ScZr2N3 (P-3m1) by HSE → DOS near EF (about ±0.2 eV) 0.222 states/eV per atom
CsSrCO3F (P-6m2) by vdW-DF2 → G_VRH 19.93 GPa, VRH Young's modulus 52.13 GPa, elastic stiffness constant C11 77.32 GPa, elastic stiffness constant C12 30.46 GPa, elastic stiffness constant C13 27.35 GPa
Li-Nb-Ir-Ga compound LiNbIrGa (F4̄3m) by GGA-PBEsol → theoretical E_gap 0.34 eV
CaCdO₂ (calcium cadmium oxide) (P3₁21), in the unit cell of SrCdO₂ by SCAN+rVV10 → theoretical E_gap 1.66 eV; vs experiment: unstrained Cd0.5Ca0.5O (alloy, Fm-3m): optical gap 2.83 eV
Nb-In-Bi compound Nb₆InBi (Pm3̄) by PBEsol+SOC → DOS near EF (about ±0.2 eV) 1.319 states/eV per atom
MgGaTlSe₂Te₂ (C2) by vdW-DF → theoretical E_gap 0.20 eV
In₆P₂As₃Sb (P3m1) by PET-MAD-S 1.6 (machine-learned potential) → incompressibility 56 GPa
La2PtZnSi2 (P-6m2) by GGA-PBEsol (remark: doubtful: two programs disagree under PBEsol) → out-of-plane (c-axis) ρλ product 31.27 10⁻¹⁶ Ω m²
CdSb₂ (cadmium antimonide) (P4₃2₁2) by HSE → formation energy -0.09 eV atom⁻¹
Ir-Cd compound IrCd₂ (Fm3̄m) by r²SCAN → formation energy 0.26 eV atom⁻¹
NaPbSeI (R3m) by GGA-PBEsol → formation energy -0.93 eV atom⁻¹
Y₃PbC (yttrium lead carbide) (Pm3̄m) by r²SCAN → DOS near EF (about ±0.2 eV) 0.435 states/eV per atom